Ti2CN (P4/mmm), vanadium atom occupying a Ti lattice site (next to 4 C and 2 N), 1 out of 16 / DFT-PBE / unit cell dimension a: 3.024 Å / cell parameter along the c axis: 4.281 Å / average bond length at the dopant site (6 nearest neighbors): 2.128 Å / volumetric strain based on volume per atom: -0.712 %
Ge6Si (Cm), point defect Ga_Ge (site 3 of 12), 4.17% Ga substitution / DFT-PBEsol / unit cell dimension a: 13.26 Å / b: 3.981 Å / cell parameter along the c axis: 12.01 Å / average bond length at the dopant site (4 nearest neighbors): 2.428 Å / volumetric strain based on volume per atom: 0.121 %
anatase-type ZrO2 (I4_1/amd) / DFT-PBEsol / unit cell dimension a: 4.000 Å / cell parameter along the c axis: 10.65 Å
Nb2O5, sheet / DFT-PBEsol / unit cell dimension a: 3.802 Å / b: 6.636 Å / thickness excluding van der Waals radii: 7.582 Å
In2AlP3 (P3m1) / DFT (r2SCAN) / unit cell dimension a: 4.071 Å / cell parameter along the c axis: 9.986 Å
Mo2AsP (Pmc21) / DFT-PBE / unit cell dimension a: 3.315 Å / b: 6.385 Å / cell parameter along the c axis: 5.878 Å / crystallographic density Dx: 7.949 g cm⁻³ / average nearest-neighbour interatomic distance: 2.493 Å / minimum distance between any two atoms: 2.467 Å
KNbO3 (P4mm) / DFT-PBE / unit cell dimension a: 3.993 Å / cell parameter along the c axis: 4.224 Å; vs lab value: a = 3.997, c = 4.063 Å (tetragonal)
AlIn3Sb2Bi2 (Fmm2) / PBE+D3(BJ) / unit cell dimension a: 9.569 Å / b: 9.595 Å / cell parameter along the c axis: 9.673 Å / crystallographic density Dx: 7.724 g cm⁻³ / average nearest-neighbour interatomic distance: 2.934 Å / mean spacing of neighbouring layers: 4.837 Å
ordered SnS1.5Se0.5 (Imm2) / DFT (r2SCAN) / unit cell dimension a: 7.431 Å / b: 7.530 Å / cell parameter along the c axis: 10.54 Å
ZrTi3Si8 (Amm2), Al substituting for Si (next to 2 Si, 4 Ti and 2 Zr), 1 in 24 / DFT (r2SCAN) / unit cell dimension a: 7.210 Å / b: 3.582 Å / cell parameter along the c axis: 13.84 Å / average bond length at the dopant site (8 nearest neighbors): 2.688 Å / volumetric strain based on volume per atom: 0.250 %
rutile HfO2 / DFT-PBEsol / unit cell dimension a: 4.825 Å / cell parameter along the c axis: 3.213 Å / crystallographic density Dx: 9.345 g cm⁻³ / average nearest-neighbour interatomic distance: 2.083 Å / minimum distance between any two atoms: 2.083 Å; vs lab value: HfO2 (tetragonal, P42/nmc): density 10.01 g/cm³ (theoretical density)
Ta2NbC3 (I4/mmm), point defect B_C (next to 4 Nb and 2 Ta), 1 out of 15 / DFT-PBEsol / unit cell dimension a: 3.146 Å / cell parameter along the c axis: 13.38 Å / average bond length at the dopant site (6 nearest neighbors): 2.235 Å / volumetric strain based on volume per atom: 0.518 %
Ti4NbC2N3 (R3m), point defect O_N (site 1 of 3), 16.7% O substitution / DFT (r2SCAN) / unit cell dimension a: 3.058 Å / cell parameter along the c axis: 37.36 Å / average bond length at the dopant site (6 nearest neighbors): 2.232 Å / volumetric strain based on volume per atom: 0.515 %
NbW3Se8 (Pmm2) / r²SCAN+D3(BJ) / unit cell dimension a: 3.337 Å / b: 12.94 Å / cell parameter along the c axis: 5.784 Å / crystallographic density Dx: 8.485 g cm⁻³ / average nearest-neighbour interatomic distance: 2.535 Å / mean W–neighbor distance (6 nearest neighbors): 2.536 Å
ScInGaN3 (P3m1) / DFT-PBEsol / unit cell dimension a: 3.163 Å / cell parameter along the c axis: 7.627 Å / crystallographic density Dx: 6.824 g cm⁻³ / average nearest-neighbour interatomic distance: 2.203 Å / minimum distance between any two atoms: 2.167 Å
BaPd2PAs (P4mm) / DFT-PBE / unit cell dimension a: 4.354 Å / cell parameter along the c axis: 5.782 Å / crystallographic density Dx: 6.911 g cm⁻³ / average nearest-neighbour interatomic distance: 2.664 Å / mean As–neighbor distance (5 nearest neighbors): 2.606 Å
Ag3In4Sb (Pm) / DFT-PBEsol / unit cell dimension a: 5.627 Å / b: 4.456 Å / cell parameter along the c axis: 7.334 Å / crystallographic density Dx: 8.173 g cm⁻³ / average nearest-neighbour interatomic distance: 2.801 Å / mean Sb–neighbor distance (5 nearest neighbors): 2.890 Å
In6PAs3Sb2 (Cm), point defect Cd_In (site 2 of 6), 1 out of 12 / DFT-PBEsol / unit cell dimension a: 5.862 Å / b: 5.740 Å / cell parameter along the c axis: 17.19 Å / average bond length at the dopant site (5 nearest neighbors): 2.904 Å / volumetric strain based on volume per atom: -0.713 %
TeS3 (Im-3m) / DFT-PBE / unit cell dimension a: 5.519 Å / crystallographic density Dx: 4.421 g cm⁻³ / average nearest-neighbour interatomic distance: 2.759 Å / minimum distance between any two atoms: 2.759 Å
ordered Ge0.875Si0.125 (R3m), point defect As_Ge (site 2 of 7), 3.57% As substitution / DFT-PBEsol / unit cell dimension a: 4.004 Å / cell parameter along the c axis: 39.09 Å / average bond length at the dopant site (4 nearest neighbors): 2.489 Å / volumetric strain based on volume per atom: 1.071 %
Ta2WVP4 (P3m1) / DFT-PBEsol / unit cell dimension a: 3.228 Å / cell parameter along the c axis: 12.90 Å
TaMoS2Se2 (P-6m2) / PBE+D3(BJ) / unit cell dimension a: 3.290 Å / cell parameter along the c axis: 12.31 Å
rock-salt ScN (Fm-3m) / DFT-PBEsol / unit cell dimension a: 4.472 Å / crystallographic density Dx: 4.378 g cm⁻³ / average nearest-neighbour interatomic distance: 2.236 Å / mean N–neighbor distance (6 nearest neighbors): 2.236 Å; vs lab value: a = 4.5 Å (rock salt), density 4.21 g/cm³ (B1)
ordered Hf0.5Ti0.5Se2 (P-3m1), point defect Bi_Se (next to 3 Ti), 1 out of 16 / r²SCAN+D3(BJ) / unit cell dimension a: 3.654 Å / cell parameter along the c axis: 12.35 Å / average bond length at the dopant site (3 nearest neighbors): 2.928 Å / volumetric strain based on volume per atom: 1.319 %
ordered GaSe0.25S0.75 (P3m1), point defect Si_Ga (site 3 of 4), 1 out of 16 / PBE+D3(BJ) / unit cell dimension a: 3.655 Å / cell parameter along the c axis: 15.54 Å / average bond length at the dopant site (4 nearest neighbors): 2.270 Å / volumetric strain based on volume per atom: -0.678 %
NbSnS3Se (P3m1), Cl substituting for S (site 1 of 3), 16.7% Cl / PBE+D3(BJ) / unit cell dimension a: 3.555 Å / cell parameter along the c axis: 11.77 Å / average bond length at the dopant site (3 nearest neighbors): 2.621 Å / volumetric strain based on volume per atom: 1.681 %
ordered W0.5Mo0.5N (Pmc2_1), point defect Ta_W, 12.5% Ta substitution / DFT-PBEsol / unit cell dimension a: 2.840 Å / b: 4.927 Å / cell parameter along the c axis: 5.688 Å / average bond length at the dopant site (6 nearest neighbors): 2.176 Å / volumetric strain based on volume per atom: 0.261 %
GaAl3As2SbP (Pm), Mg substituting for Ga, 1 in 4 / DFT-PBEsol / unit cell dimension a: 7.106 Å / b: 3.979 Å / cell parameter along the c axis: 7.139 Å / average bond length at the dopant site (4 nearest neighbors): 2.612 Å / volumetric strain based on volume per atom: 0.499 %
Hf2CrN3 (P-3m1) / DFT-PBE / unit cell dimension a: 3.169 Å / cell parameter along the c axis: 7.395 Å
In3Ga2P5 (I-4m2) / DFT-PBE / unit cell dimension a: 4.075 Å / cell parameter along the c axis: 28.99 Å / crystallographic density Dx: 4.407 g cm⁻³ / average nearest-neighbour interatomic distance: 2.487 Å / minimum distance between any two atoms: 2.421 Å
SrB4S7 (Pmn2_1) / DFT-PBEsol / unit cell dimension a: 13.06 Å / b: 5.458 Å / cell parameter along the c axis: 5.263 Å
AgIn (P-6m2) / DFT-PBEsol / unit cell dimension a: 3.190 Å / cell parameter along the c axis: 4.511 Å / crystallographic density Dx: 9.304 g cm⁻³ / average nearest-neighbour interatomic distance: 2.912 Å / minimum distance between any two atoms: 2.912 Å